Calculated properties

Formula & Space group & Functional & Result & experimental value \\
\hline
rock-salt magnesium monosulfide & Fm-3m & r2SCAN meta-GGA & elastic constant C33 153 GPa; elastic constant C44 60.9 GPa; elastic constant C66 60.9 GPa & - \\
filled skutterudite CeFe4P12 & Im-3 & vdW-DF3-opt2 & Ce spin moment 0.00 μB & - \\
cotunnite-type PbBr2 & Pnma & r²SCAN+rVV10 & a-axis length 8.004 Å; b-axis lattice constant 4.725 Å; lattice parameter c 9.581 Å & a = 8.068, b = 4.767, c = 9.466 Å (diffraction, on the paper's own axes) \\
Cs2W3O9(TeO3) & P63 & BEEF-vdW & heat of formation -2.05 eV atom⁻¹ & - \\
dimanganese trioxide (Mn2O3) & Pbca & DFT (PBEsol) & a-axis length 9.299 Å; b-axis lattice constant 9.319 Å; lattice parameter c 9.242 Å & a = 9.405, b = 9.423, c = 9.416 Å (diffraction, on the paper's own axes) \\
L12 ThRh3 & - & DFT (PBEsol) & heat of formation -0.68 eV atom⁻¹ & formation enthalpy -0.8335 eV/atom (cubic, 298 K) \\
CdI2-type titanium(II) chloride & P-3m1 & DFT (PBEsol) & magnetization M 0.00 μB/atom & - \\
half-Heusler TiCoSn & - & BEEF-vdW & heat of formation -0.25 eV atom⁻¹ & - \\